GFN1-xTB (tight binding) predicts that B₄N₃P [#8] (+1.5% equibiaxial strain in (001)) has a directionally averaged hole effective mass (harmonic mean) of 0.554 m_0, a strain energy per atom of 6.510 meV/atom and a direction-averaged in-plane stress σ_ip (positive for tension) of 9.197 GPa.
GGA-PBE predicts that a sheet of Zr2WVSe8 has a net magnetic moment μ of 0.1 μB per atom.
GGA-PBE predicts that C₂SiN₄ [#9] (+1.5% shear deformation between [010] and [001]) has a strain energy per atom of 0.702 meV/atom and a shear stress τ of 1.982 GPa.
GGA-PBE gives bismuth tantalate [#65] a unit cell dimension a of 7.251 Å, a unit cell dimension b of 7.392 Å, a c of 3.248 Å, a calculated density of 8.660 g/cm3 and an average nearest-neighbour interatomic distance of 2.052 Å. In experiments on BiTaO4 (phase not stated), the density is 9.149 g/cm³ (from XRD lattice parameters).
LDA gives Na₂TaNbO₆ [#146] (remark: doubtful: it includes the strain energy of another functional's geometry) an E_form of -2.9 eV per atom.
r²SCAN+rVV10 gives Sn3SiC2 [P3m1] (-2.4% biaxial strain in the (0001) plane) a density of electronic states g(E) within roughly 0.2 eV on either side of the Fermi level of 0.240 states/eV per atom, a strain energy per atom of 18.07 meV/atom and a direction-averaged in-plane stress σ_ip (positive for tension) of -6.789 GPa.
r²SCAN predicts that GaAlNAs [#25] (ε_[100] = -0.75%, uniaxial) has a density of electronic states g(E) within roughly 0.2 eV on either side of the Fermi level of 0.094 states/eV per atom, a strain energy per atom of 0.467 meV/atom and a uniaxial stress (+ tensile, − compressive) of -1.085 GPa.
GW (G₀W₀@PBE) predicts that AlCu2InO4 [P-3m1] has a theoretical min. direct gap of 2.587 eV.
GGA-PBEsol gives InGaO₃ [#155] (-2.25% equibiaxial strain in (0001)) (remark: doubtful) a directionally averaged hole effective mass (harmonic mean) of 2.334 m_0.
r²SCAN+D3(BJ) gives a sheet of In6Se5S (-2% uniaxial strain along a shortest lattice vector) an electron effective mass m* of 0.21 m_0.
GGA-PBE predicts that gallium(III) oxide [#164] has a theoretical min. direct gap of 2.451 eV. When Ga2O3 (β, C2/m) is measured, the smallest direct gap is 4.9 eV (ARPES).
revPBE gives Fe5Pt3Ni2 [P4/mmm] (-4.5% biaxial strain in the (100) plane) a net magnetic moment μ of 1.6 μB per atom.
GGA-PBE predicts that HfSi₃C₂Ge₂ [#156] (pressure: 4 GPa) has a density of electronic states g(E) within roughly 0.2 eV on either side of the Fermi level of 0.262 states/eV per atom.
MACE-MPA-0 (machine-learned potential) predicts that ordered HfS₁.₇₅Se₀.₂₅ [#160] has a lowest optical-branch frequency at the BZ center (negative for an imaginary mode) of 45.14 1/cm.
PBE+D3(BJ) gives ordered AlSe₀.₅S₀.₅ [#187] a calculated density of 2.991 g/cm3, an average nearest-neighbour interatomic distance of 2.382 Å, a unit cell dimension a of 3.637 Å and a ⟨d⟩ from the Al site to its 4 NNs of 2.428 Å.
GGA-PBE gives a sheet of WSnS4 an E_form of -0.3 eV per atom.
GGA-PBEsol gives Ta [Im-3m] (at 8 GPa) a unit cell dimension a of 3.242 Å, a calculated density of 17.63 g/cm3, an average nearest-neighbour interatomic distance of 2.808 Å, a d_min(Ta–first shell) of 2.808 Å, a d_max from Ta to its first coordination shell of 2.808 Å and a ΔV/V_0 of -3.497 %. In experiments on Ta (Im-3m) at ambient pressure, a = 3.303 Å (293 K, X-ray diffraction) and the density is 16.6 g/cm³ (bulk).
GGA-PBE gives Mg₄MnO₅ [#166] an E_form of -2.4 eV per atom.
PET-OMat-S (machine-learned potential) gives hexagonal-diamond germanium a lowest optical-branch frequency at the BZ center (negative for an imaginary mode) of 50.62 1/cm.
MACE-MPA-0 (machine-learned potential) gives Mg₄GeSiO₈ [#12] a lowest optical-branch frequency at the BZ center (negative for an imaginary mode) of 154.5 1/cm.
GGA-PBEsol gives ordered AlAs₀.₅Sb₀.₅ [#8] (ordered, space group Cm, 44% unlike pairs) a V/N of 26 Å³ per atom.
rVV10 gives manganese telluride [#63] (+4.5% equibiaxial strain in (001)) a net magnetic moment μ of 0.0 μB per atom.
LDA gives ZnAg3 [Cmmm] a v_t (polycrystal) of 1.823 km s⁻¹ and a Debye temperature Θ_D from the average sound velocity of 246.1 K.
r²SCAN+rVV10 predicts that WMoSe4 [P-6m2] has a V/N of 21 Å³ per atom.
LDA predicts that rock-salt rubidium bromide [#225] (+3% equibiaxial strain in (110)) has a V/N of 39 Å³ per atom. Experimentally, unstrained RbBr (Fm-3m) has a volume of 40.65 Å³/atom (diffraction).
SevenNet-0 (machine-learned potential) gives PbGa₅P₄ [#160] a V/N of 23 Å³ per atom.
GGA-PBE predicts that TaW₄Mo₃ [#65] has a density of electronic states g(E) within roughly 0.2 eV on either side of the Fermi level of 0.461 states/eV per atom.
rSCAN predicts that TaRuN2 [P3m1] (at 10 GPa) has a density of electronic states g(E) within roughly 0.2 eV on either side of the Fermi level of 0.679 states/eV per atom.
WC gives tungsten mononitride [#186] a V/N of 12 Å³ per atom. Experiment gives WN (P-6m2) a volume of 10.23 Å³/atom (diffraction).
r²SCAN predicts that GeSi2 [Imm2] (+0.8% biaxial strain in the (001) plane) (remark: without LO-TO splitting) has a highest-frequency Γ mode without LO–TO splitting of 481 1/cm.
GGA-PBE predicts that a sheet of FeBiSbTe₄ has a work function φ of 4.3 eV.
SevenNet-l3i5 (machine-learned potential) gives Nb₂Se₅ [#139] a C11 of 52.95 GPa, a C12 of 55.29 GPa, a C13 of 31.54 GPa, a C33 of 44.51 GPa and a C44 of 5.90 GPa.